With r2SCAN+U, we obtain for LiCrP2O7 [C2] (remark: without scattering by spins) a κ_ph,a (300 K, r2SCAN+U BTE) of 3.34 W/m·K, a κ_lat,b (300 K, BTE, r²SCAN+U) of 2.58 W/m·K, a c-axis lattice thermal conductivity at 300 K from the Boltzmann transport equation with r2SCAN+U of 4.11 W/m·K, a phonon thermal conductivity κ_ph in the direction where it is highest, from the Boltzmann equation with r2SCAN+U at 300 K of 4.23 W/m·K and a r2SCAN+U BTE mean phonon thermal conductivity at 300 K neglecting phonon-isotope scattering of 3.28 W/m·K.

With r2SCAN+U, we obtain for inverse spinel NiGa2O4 [Imma, #74] (remark: without scattering by spins) a κ_ph,a (300 K, r2SCAN+U BTE) of 35.70 W/m·K, a κ_lat,b (300 K, BTE, r²SCAN+U) of 35.34 W/m·K, a c-axis lattice thermal conductivity at 300 K from the Boltzmann transport equation with r2SCAN+U of 36.74 W/m·K, a phonon thermal conductivity κ_ph in the direction where it is highest, from the Boltzmann equation with r2SCAN+U at 300 K of 36.74 W/m·K and a r2SCAN+U BTE mean phonon thermal conductivity at 300 K neglecting phonon-isotope scattering of 36.50 W/m·K. Measurements on NiGa2O4 (alloy, Fd-3m) find a thermal conductivity of 4 W/(m K) (film, 40 nm, 295 K, time-domain thermoreflectance).

Calculations on CaCo2F6 [P-31m, #162] with r2SCAN+U (remark: without scattering by spins) yield a κ_ph,a (300 K, r2SCAN+U BTE) of 6.63 W/m·K, a κ_lat,b (300 K, BTE, r²SCAN+U) of 6.63 W/m·K, a c-axis lattice thermal conductivity at 300 K from the Boltzmann transport equation with r2SCAN+U of 4.79 W/m·K, a phonon thermal conductivity κ_ph in the direction where it is highest, from the Boltzmann equation with r2SCAN+U at 300 K of 6.63 W/m·K and a r2SCAN+U BTE mean phonon thermal conductivity at 300 K neglecting phonon-isotope scattering of 6.02 W/m·K.

With r2SCAN+U, we obtain for MgCoF6 [R-3] (remark: without scattering by spins) a κ_ph,a (300 K, r2SCAN+U BTE) of 7.78 W/m·K, a κ_lat,b (300 K, BTE, r²SCAN+U) of 7.78 W/m·K, a c-axis lattice thermal conductivity at 300 K from the Boltzmann transport equation with r2SCAN+U of 10.72 W/m·K, a phonon thermal conductivity κ_ph in the direction where it is highest, from the Boltzmann equation with r2SCAN+U at 300 K of 10.72 W/m·K and a r2SCAN+U BTE mean phonon thermal conductivity at 300 K neglecting phonon-isotope scattering of 8.77 W/m·K.

With r2SCAN+U, we obtain for olivine-type LiCoAsO4 (remark: without scattering by spins) a κ_ph,a (300 K, r2SCAN+U BTE) of 1.69 W/m·K, a κ_lat,b (300 K, BTE, r²SCAN+U) of 2.83 W/m·K, a c-axis lattice thermal conductivity at 300 K from the Boltzmann transport equation with r2SCAN+U of 2.57 W/m·K, a phonon thermal conductivity κ_ph in the direction where it is highest, from the Boltzmann equation with r2SCAN+U at 300 K of 2.83 W/m·K and a r2SCAN+U BTE mean phonon thermal conductivity at 300 K neglecting phonon-isotope scattering of 2.37 W/m·K.

With r2SCAN+U, we obtain for Sr16Cu8O23 [P-1, #2] (remark: without scattering by spins) a κ_ph,a (300 K, r2SCAN+U BTE) of 5.59 W/m·K, a κ_lat,b (300 K, BTE, r²SCAN+U) of 5.08 W/m·K, a c-axis lattice thermal conductivity at 300 K from the Boltzmann transport equation with r2SCAN+U of 4.86 W/m·K, a phonon thermal conductivity κ_ph in the direction where it is highest, from the Boltzmann equation with r2SCAN+U at 300 K of 5.64 W/m·K and a r2SCAN+U BTE mean phonon thermal conductivity at 300 K neglecting phonon-isotope scattering of 5.23 W/m·K.

Calculations on CrUO4 [Pbcn, #60] with r2SCAN+U (remark: without scattering by spins) yield a κ_ph,a (300 K, r2SCAN+U BTE) of 13.19 W/m·K, a κ_lat,b (300 K, BTE, r²SCAN+U) of 7.32 W/m·K, a c-axis lattice thermal conductivity at 300 K from the Boltzmann transport equation with r2SCAN+U of 11.84 W/m·K, a phonon thermal conductivity κ_ph in the direction where it is highest, from the Boltzmann equation with r2SCAN+U at 300 K of 13.19 W/m·K and a r2SCAN+U BTE mean phonon thermal conductivity at 300 K neglecting phonon-isotope scattering of 10.84 W/m·K.

With r2SCAN+U, we obtain for LiNi2O4 [Imma, #74] (remark: without scattering by spins) a κ_ph,a (300 K, r2SCAN+U BTE) of 23.11 W/m·K, a κ_lat,b (300 K, BTE, r²SCAN+U) of 29.14 W/m·K, a c-axis lattice thermal conductivity at 300 K from the Boltzmann transport equation with r2SCAN+U of 23.03 W/m·K, a phonon thermal conductivity κ_ph in the direction where it is highest, from the Boltzmann equation with r2SCAN+U at 300 K of 29.14 W/m·K and a r2SCAN+U BTE mean phonon thermal conductivity at 300 K neglecting phonon-isotope scattering of 25.82 W/m·K.

Calculations on AuVO4 [P-1, #2] with r2SCAN+U yield a κ_ph,a (300 K, r2SCAN+U BTE) of 8.14 W/m·K, a κ_lat,b (300 K, BTE, r²SCAN+U) of 9.76 W/m·K, a c-axis lattice thermal conductivity at 300 K from the Boltzmann transport equation with r2SCAN+U of 8.65 W/m·K, a phonon thermal conductivity κ_ph in the direction where it is highest, from the Boltzmann equation with r2SCAN+U at 300 K of 13.10 W/m·K, a thermal-conductivity-weighted median phonon mean free path Λ_50 at 300 K (Boltzmann transport, r2SCAN with Hubbard U) of 64.7 nm and a r2SCAN+U BTE mean phonon thermal conductivity at 300 K neglecting phonon-isotope scattering of 9.71 W/m·K.

With r2SCAN+U, we obtain for Zn2Pd3O8 [C2/m, #12] a κ_ph,a (300 K, r2SCAN+U BTE) of 6.82 W/m·K, a κ_lat,b (300 K, BTE, r²SCAN+U) of 15.21 W/m·K, a c-axis lattice thermal conductivity at 300 K from the Boltzmann transport equation with r2SCAN+U of 17.16 W/m·K, a phonon thermal conductivity κ_ph in the direction where it is highest, from the Boltzmann equation with r2SCAN+U at 300 K of 17.58 W/m·K, a thermal-conductivity-weighted median phonon mean free path Λ_50 at 300 K (Boltzmann transport, r2SCAN with Hubbard U) of 80.7 nm and a r2SCAN+U BTE mean phonon thermal conductivity at 300 K neglecting phonon-isotope scattering of 13.42 W/m·K.

Calculations on Cu3MgV4O14 [P1, #1] with r2SCAN+U (remark: without scattering by spins) yield a κ_ph,a (300 K, r2SCAN+U BTE) of 1.43 W/m·K, a κ_lat,b (300 K, BTE, r²SCAN+U) of 1.50 W/m·K, a c-axis lattice thermal conductivity at 300 K from the Boltzmann transport equation with r2SCAN+U of 1.81 W/m·K, a phonon thermal conductivity κ_ph in the direction where it is highest, from the Boltzmann equation with r2SCAN+U at 300 K of 1.86 W/m·K and a r2SCAN+U BTE mean phonon thermal conductivity at 300 K neglecting phonon-isotope scattering of 1.52 W/m·K.

With r2SCAN+U, we obtain for Ni6O7 [P-1, #2] (remark: without scattering by spins) a κ_ph,a (300 K, r2SCAN+U BTE) of 10.34 W/m·K, a κ_lat,b (300 K, BTE, r²SCAN+U) of 10.31 W/m·K, a c-axis lattice thermal conductivity at 300 K from the Boltzmann transport equation with r2SCAN+U of 8.34 W/m·K, a phonon thermal conductivity κ_ph in the direction where it is highest, from the Boltzmann equation with r2SCAN+U at 300 K of 10.49 W/m·K and a r2SCAN+U BTE mean phonon thermal conductivity at 300 K neglecting phonon-isotope scattering of 9.83 W/m·K.